First-principles data

formula & symmetry & system & method & remark & result & measured \\
\hline
orthorhombic TiVO4 & Cmmm, No. 65 & - & RPBE & - & N(E) within ~0.4 eV of E_F 0.423 states/eV per atom; spin polarization near E_F 97.14 %; maximum local spin moment 0.959 μ_B & - \\
monoclinic InGa2Al3As5P & Cm, No. 8 & - & PBEsol & - & enthalpy of formation -0.37 eV atom⁻¹ & - \\
zircon-type HfSiO4 & - & - & MACE-MPA-0 (machine-learned potential) & - & frequency of the highest optical mode at Γ in the computed cell 974.6 cm-1 & - \\
trigonal HfTe2 & P-3m1, No. 164 & - & PBE+D3(BJ) & - & a 3.884 Å; c 6.552 Å & a = 3.951, c = 6.659 Å (CdI2 type) \\
monoclinic BiSb5Se3Te6 & Cm, No. 8 & two-dimensional structure, 2-layer slab & PBE & doubtful & ionization energy 4.94 eV & - \\
trigonal PtSeTe & P3m1, No. 156 & substitutional Bi impurity at the Te site, substituted fraction x = 1/9 & PBEsol & - & N(E) within ~0.4 eV of E_F 0.308 states/eV per atom & - \\
Mg3FCl5 & P3m1 & neutral F vacancy, 36-atom cell & PBE+D3(BJ) & - & net magnetic moment of the simulation cell (spin only) 1 μ_B; maximum local spin moment 0.031 μ_B & - \\
(010)-oriented orthorhombic Si2C surface & C2221, No. 20 & thickness t = 7.3 Å & PBE & - & ⟨d_NN⟩ 1.861 Å; height difference between the highest and lowest nuclei in the film 6.142 Å; smallest interatomic separation 1.809 Å & - \\
Y2AlSi2 & C2/m & neutral Al-on-Y antisite, 35-atom cell, from the pure elements & r2SCAN+SOC & doubtful: it includes the strain energy of another functional's geometry & defect formation enthalpy ΔH_f 3.19 eV & - \\
monoclinic Nb2WVO8 & P2/m, No. 10 & - & PBE & doubtful: it includes the strain energy of another functional's geometry & enthalpy of formation -2.32 eV atom⁻¹ & - \\
ZrSiS & P4/nmm & (100) surface, 5.3 Å film & r²SCAN & - & ⟨d_NN⟩ 2.560 Å; height difference between the highest and lowest nuclei in the film 3.599 Å; smallest interatomic separation 2.484 Å & - \\
rhombohedral Ti4HfCN4 & R3m, No. 160 & - & rev-vdW-DF2 & - & N(E) within ~0.4 eV of E_F 0.372 states/eV per atom & - \\
(110)-oriented γ-TiAl surface & - & thickness t = 12.0 Å & WC & doubtful: it includes the strain energy of another functional's geometry & surface energy σ 1.79 J/m2 & - \\
tetragonal MnCoAl2 & P4/mmm, No. 123 & - & PBEsol & - & a 2.795 Å; c 6.104 Å; mass density 5.845 g cm⁻³; ⟨d_NN⟩ 2.468 Å; smallest interatomic separation 2.438 Å & - \\
orthorhombic WMoSe4 & Pmmn, No. 59 & two-dimensional structure, 1L nanosheet & HSE06@PBE & - & calculated electronic band gap 2.05 eV & Mo0.5W0.5Se2 (monolayer, P63/mmc): optical gap = 1.63 eV (monolayer, 12 K, photoluminescence) \\
tetragonal ScTaGe2Te2 & P4mm, No. 99 & substitutional Bi impurity at the Ge site, substituted fraction x = 1/8 & PET-OMat-S (machine-learned potential) & - & substitutional energy 1.15 eV & - \\
(110)-oriented delta′-Ti2N surface & - & thickness t = 7.3 Å & PBE & - & vacuum work function 3.30 eV & - \\
(001)-oriented monoclinic Mo3Ge2Si4 surface & C2/m, No. 12 & thickness t = 12.4 Å & PBE & - & ⟨d_NN⟩ 2.581 Å; height difference between the highest and lowest nuclei in the film 10.63 Å; smallest interatomic separation 2.515 Å & - \\
(001)-oriented rock-salt TiN surface & - & thickness t = 8.5 Å & PET-OMAD-S (machine-learned potential) & - & surface energy σ 1.35 J/m2 & - \\
monoclinic PdNi3Si4 & Pm, No. 6 & - & PBE & - & N(E) within ~0.4 eV of E_F 0.282 states/eV per atom & - \\
trigonal CuI & P3m1, No. 156 & two-dimensional structure, 3-layer slab & PBE+D3(BJ)+SOC & - & hole effective mass (harmonic mean over directions) 0.400 m0 & - \\
Zn2SiGeN4 & P21 & - & r²SCAN & - & average ε_∞ 4.944; polarization-averaged long-wavelength refractive index 2.224 & - \\
beta-tin Ge & - & - & PBEsol & - & a 5.116 Å; c 2.809 Å; mass density 6.562 g cm⁻³; ⟨d_NN⟩ 2.653 Å; average nearest-neighbor distance around Ge (CN = 6) 2.705 Å & Ge (Fd-3m): density = 5.323 g/cm³ (at STP) \\
cubic perovskite BaSnO3 & - & - & PBEsol & - & Voigt–Reuss–Hill shear modulus 97.00 GPa; E_Hill 239.6 GPa; elastic modulus C11 281.6 GPa; elastic modulus C12 84.93 GPa; elastic modulus C44 96.11 GPa; Poisson's ratio (Voigt–Reuss–Hill average) 0.235 & shear modulus = 99.9 GPa (cubic, ceramic), Young's modulus = 244 GPa (powder, ultrasonic pulse-echo), Poisson's ratio = 0.22 (cubic, ceramic) \\
Mg2HgZnTe4 & R3m & (11-20) surface, 11.4 Å film & RPBE & doubtful: it includes the strain energy of another functional's geometry & surface energy σ 0.20 J/m2 & - \\
tetragonal NbP & I41md, No. 109 & neutral Nb-on-P antisite, +1% biaxial strain in the (001) plane, 36-atom supercell & PBEsol & - & average outward displacement of the defect's nearest neighbors 0.112 Å; largest host-atom relaxation distance 0.210 Å & - \\
FeSb2 & - & (010) thin film, approximately 10 Å thick, with Sn on the outermost Sb sites & revPBE & - & net magnetization 0.59 μ_B/atom & - \\
orthorhombic WTiO4 & Pmn21, No. 31 & - & MACE-MPA-0 (machine-learned potential) & doubtful: it relaxed to a cell whose proportions differ from the given one's by over 8%; without LO-TO splitting & highest Γ-point phonon frequency 679 cm-1 & - \\
monoclinic Sb2O3 & P21/c, No. 14 & - & PBE+D3(BJ) & - & volume per atom 17.3 A^3/atom & Sb2O3 (Fd-3m): volume = 17.10 Å³/atom (diffraction) \\
orthorhombic TiTaAl4 & Amm2, No. 38 & - & AM05 & - & N(E) within ~0.2 eV of E_F 0.578 states/eV per atom & - \\
PdTeSe & P213 & - & r2SCAN+rVV10 & doubtful: it includes the strain energy of another functional's geometry & mixing enthalpy with respect to Pa-3 PdTe2 and Pa-3 PdSe2 -4.012 meV per atom & - \\
orthorhombic HfTaNbC3 & Imm2, No. 44 & neutral Nb vacancy, calculated in a cell of 30 atoms & r²SCAN & - & N(E) within ~0.4 eV of E_F 0.237 states/eV per atom & - \\